With DFT-LDA, we obtain for rocksalt TiN ((001) in-plane biaxial strain of +2%) a V/N of 9.4 Å³ per atom. Experimentally, unstrained TiN (Fm-3m) has a volume of 9.49 Å³/atom (diffraction). Calculations on Co₅Ge₂Si₃ (C2/m) ((001) in-plane biaxial strain of +0.75%) with MACE-MPA-0 (machine-learned potential) yield a V/N of 11.3 Å³ per atom. With PET-OMat-S (machine-learned potential), we obtain for LaYNb₂O₈ (P2) ((100) in-plane biaxial strain of +1.5%) a V/N of 13.6 Å³ per atom. With PBE+D3(BJ), we obtain for t-Te (+1% strain applied along the [112̄0] axis) a V/N of 32.2 Å³ per atom. Experiment gives unstrained Te (P3121) a volume of 34.00 Å³/atom (diffraction). With GGA-PBEsol, we obtain for TiSiC₂ (P3m1) ((0001) in-plane biaxial strain of +1.5%) a V/N of 11.6 Å³ per atom. With DFT-LDA, we obtain for Hf₄TiSnSi₂O₁₆ (P4̄m2) a V/N of 11.3 Å³ per atom. Calculations on Hf₂SnC MAX phase (P6₃/mmc) with optB88-vdW yield a V/N of 17.5 Å³ per atom. With rev-vdW-DF2, we obtain for CdSnO₂ (P4mm) (at 2 gigapascals) a V/N of 16.3 Å³ per atom. With PBE+D3(BJ), we obtain for alpha-BeBr₂ (+1.5% strain applied along the [001] axis) a V/N of 26.5 Å³ per atom. Experiment gives unstrained BeBr2 (Ibam) a volume of 26.77 Å³/atom (diffraction). With PET-OMat-S (machine-learned potential), we obtain for SnSi₃Ge₄ (P3m1) a V/N of 23.8 Å³ per atom. Calculations on alpha-GeTe with SevenNet-l3i5 (machine-learned potential) yield a V/N of 28.4 Å³ per atom. In experiments on GeTe (Fm-3m), the volume is 27.16 Å³/atom (diffraction). With DFT-LDA, we obtain for MnZn3 (P-6m2) (remark: not the ground state; doubtful) a V/N of 12.1 Å³ per atom. Experiment gives MnZn3 (Pm-3m) a volume of 14.38 Å³/atom (diffraction). Calculations on Ag4CuInSn2 (Pm) with r²SCAN yield a V/N of 19.5 Å³ per atom. With vdW-DF, we obtain for TiSnS₂Se₂ (C2/m) (+3% strain applied along the [010] axis) a V/N of 26.4 Å³ per atom. With PET-OMat-S (machine-learned potential), we obtain for Cu₂Co₂PAs (P4mm) a V/N of 12.3 Å³ per atom. With PET-OMat-S (machine-learned potential), we obtain for Ti2CN (P4/mmm) (+1.5% biaxial strain in the (100) plane) a V/N of 10.1 Å³ per atom. With PET-OMAD-S (machine-learned potential), we obtain for LuLaRu₆Si₄ (P6/mmm) ((0001) in-plane biaxial strain of -3%) a V/N of 15.5 Å³ per atom. With r²SCAN, we obtain for Mg₃PtSe₂Te₂ (Pmmm) a V/N of 22.7 Å³ per atom. Calculations on HfCo₅NiGe₆ (Cmm2) with GGA-PBEsol yield a V/N of 12.8 Å³ per atom. Calculations on Al₃Ga₃N₄As₂ (P3m1) ((0001) in-plane biaxial strain of +0.8%) with PET-OMat-S (machine-learned potential) yield a V/N of 14.7 Å³ per atom. With GGA-PBEsol, we obtain for tetrataenite (NiFe) a V/N of 10.8 Å³ per atom. When NiFe (P4/mmm) is measured, the volume is 11.49 Å³/atom (diffraction). With GGA-PBEsol, we obtain for Mg₂CdZnO₄ (P4mm) a V/N of 10.6 Å³ per atom. With PET-OMAD-S (machine-learned potential), we obtain for In₂GaP₃ (Imm2) (-1.6% strain applied along the [010] axis) a V/N of 23.4 Å³ per atom. With PET-OMat-S (machine-learned potential), we obtain for Zr₅SiN₈ (R3̄m) a V/N of 12.9 Å³ per atom.